First-principles data

Task: estimate the r2SCAN result for CdSnP2 chalcopyrite.
Answer: calculated band gap 0.84 eV
As measured, CdSnP2 (I-42d) has a band gap of 1.17 eV (chalcopyrite).

Task: estimate the PBEsol result for wurtzite CdTe (P63mc) (-3% biaxial strain in the (0001) plane).
Answer: hole mass (harmonic mean over directions) 0.165 m_e, energy relative to the unstrained cell 14.75 meV/atom and mean in-plane stress, positive in tension -2.353 GPa
Measurements on unstrained CdTe (F-43m) find a hole mass of 0.72 mₑ (of the heavy hole).

Task: estimate the PBEsol result for MgZnO2 (Pmn21) (+1% biaxial strain in the (001) plane, other dimensions held).
Answer: energy relative to the unstrained cell 1.917 meV/atom and mean in-plane stress, positive in tension 2.728 GPa

Q: What does MACE-MPA-0 (machine-learned potential) give for Co3Ag3Sn2 (Pmm2)?
A: The shear modulus (Hill average) is 30.94 GPa, the Young's modulus (Hill average) is 83.01 GPa, the Poisson's ratio (Hill average) is 0.342, the longitudinal speed of sound in a polycrystal is 3.693 km/s, the transverse speed of sound in a polycrystal is 1.812 km/s and the elastic Debye temperature is 239.2 K.

Q: What does LDA give for 2H-SnS2 (P-3m1) (at 6 GPa)?
A: The calculated band gap is 0.55 eV.
In experiments on SnS2 (P-3m1) at ambient pressure, the band gap is 2.2 eV (298 K, direct).

Task: estimate the revPBE result for In3Na5O4 (Pmm2) (under uniaxial strain of +1% in the [010] direction, other dimensions fixed).
Answer: energy relative to the unstrained cell 0.286 meV/atom and uniaxial stress, positive in tension 0.470 GPa

Q: What does PBEsol give for In4NPAs2 (R3m)?
A: The energy of formation is 0.01 eV per atom.

Task: estimate the PET-MAD-S 1.6+D3(BJ) (machine-learned potential) result for In3GaSe2S2 (P3m1) ((0001) plane strained biaxially by +4.5%).
Answer: volume 28.1 Å³ per atom

Q: What does LDA give for MgLa2O4 (I4/mmm) (+1.6% uniaxial strain parallel to [110]) (remark: doubtful)?
A: The hole mass (harmonic mean over directions) is 1.816 m_e.

Q: What does HSE06 give for AlInGa2O6 (P-3m1) (-1% biaxial strain in the (0001) plane)?
A: The calculated band gap is 3.97 eV.

Task: estimate the PBEsol result for NaCl-type GdS ((11-20) plane strained biaxially by -1.5%).
Answer: volume 20.6 Å³ per atom

Task: estimate the SevenNet-l3i5+D3(BJ) (machine-learned potential) result for Sn2GeSiO8 (I-4).
Answer: lowest optical phonon at the zone centre (negative if imaginary) 89.76 cm⁻¹